| formula | symmetry | system | theory | remark | result | lab value |
|---|---|---|---|---|---|---|
| orthorhombic InSe₃ | Cmcm | - | r2SCAN+D3(BJ) | - | electronic density of states near the Fermi level (within about 0.2 eV) 0.335 states/eV per atom | - |
| Pt3Ir2Co5 | P3m1 | +0.75% biaxial strain in the (0001) plane | DFT-PBEsol | - | electronic density of states near the Fermi level (within about 0.2 eV) 1.202 states/eV per atom; spin polarization P close to the Fermi level -20.33 %; maximum site-projected spin moment 1.909 Bohr magnetons; average of the two in-plane principal stresses (tension taken as positive) 3.974 GPa | - |
| cubic Sn | Pm-3n | - | DFT-HSE06 | doubtful: the k-mesh, or the interpolation on it, may be too coarse | electronic density of states near the Fermi level (within about 0.2 eV) 0.500 states/eV per atom | - |
| CaLuSeS | P4mm | - | DFT-PBEsol | - | electronic density of states near the Fermi level (within about 0.2 eV) 0.270 states/eV per atom; GH 49.30 GPa; aggregate Young's modulus Y (VRH) 122.3 GPa; single-crystal elastic constant C11 137.2 GPa; single-crystal elastic constant C12 78.30 GPa; single-crystal elastic constant C13 19.17 GPa | - |
| Mn2AlPt | P4/mmm | - | LAK | not the ground state | electronic density of states near the Fermi level (within about 0.2 eV) 0.362 states/eV per atom; Fermi-surface average of vF 5.598 10⁵ m/s; spin polarization P close to the Fermi level -15.15 %; maximum site-projected spin moment 3.847 Bohr magnetons | - |
| CaLiGa3 | I-4m2 | - | DFT-HSE06 | - | electronic density of states near the Fermi level (within about 0.2 eV) 0.337 states/eV per atom; GH 31.44 GPa; aggregate Young's modulus Y (VRH) 77.89 GPa; single-crystal elastic constant C11 92.19 GPa; single-crystal elastic constant C12 17.27 GPa; single-crystal elastic constant C13 35.72 GPa | - |
| FeSi-type RhSn | - | - | BEEF-vdW | - | electronic density of states near the Fermi level (within about 0.2 eV) 0.327 states/eV per atom | - |
| Au6CdPb | Pmm2 | - | DFT-PBEsol | - | electronic density of states near the Fermi level (within about 0.2 eV) 0.350 states/eV per atom; GH 13.51 GPa; aggregate Young's modulus Y (VRH) 39.00 GPa; Poisson's ratio (Voigt–Reuss–Hill average) 0.444; polycrystalline longitudinal sound velocity 2.820 km s⁻¹; polycrystalline transverse sound velocity 0.897 km s⁻¹ | - |
| YLuAu6 | Pmm2 | +1.5% uniaxial strain along [001] | r2SCAN+SOC | - | electronic density of states near the Fermi level (within about 0.2 eV) 0.324 states/eV per atom; strain energy 1.494 meV atom⁻¹; uniaxial tensile stress (negative in compression) 1.633 GPa | - |
| rhombohedral Ca₂Rh₃Zn | R-3m | [0001] axis strained uniaxially by +1% | DFT-PBEsol | - | electronic density of states near the Fermi level (within about 0.2 eV) 0.931 states/eV per atom; strain energy 0.902 meV atom⁻¹; uniaxial tensile stress (negative in compression) 1.607 GPa | - |
| Ta4Mo2C3 | P3m1 | on the lattice of Ta4Cr2C3 | DFT-PBEsol | doubtful: the average over energy may be far from the value at the Fermi level itself, and can even change the other way | electronic density of states near the Fermi level (within about 0.2 eV) 0.321 states/eV per atom | - |
| hexagonal Sc₃CoIn | P6₃/mmc | [1-100] axis strained uniaxially by -2.4% | MS2 | - | electronic density of states near the Fermi level (within about 0.2 eV) 0.895 states/eV per atom | - |
| tetragonal V₃Nb₅ | P4/mmm | - | DFT-r2SCAN | - | electronic density of states near the Fermi level (within about 0.2 eV) 1.603 states/eV per atom | - |
| O'3-NaNiO₂ | C2/m | (001) in-plane biaxial strain of -1.5% | DFT-PBEsol | - | electronic density of states near the Fermi level (within about 0.2 eV) 0.260 states/eV per atom; Fermi-surface average of vF 1.405 10⁵ m/s; spin polarization P close to the Fermi level 90.05 %; maximum site-projected spin moment 0.701 Bohr magnetons; strain energy 4.365 meV atom⁻¹; average of the two in-plane principal stresses (tension taken as positive) -4.565 GPa | unstrained NaNiO2 (monoclinic Jahn-Teller distorted layered structure, C2/m): ordered moment 1 μB (powder, for Ni, neutron diffraction) |
| trigonal Sn₃S₄SeTe | P3m1 | - | rev-vdW-DF2 | - | electronic density of states near the Fermi level (within about 0.2 eV) 0.238 states/eV per atom | - |
| BiSb3S3Te3 | Imm2 | at 4 GPa | DFT-PBEsol | - | electronic density of states near the Fermi level (within about 0.2 eV) 0.489 states/eV per atom | - |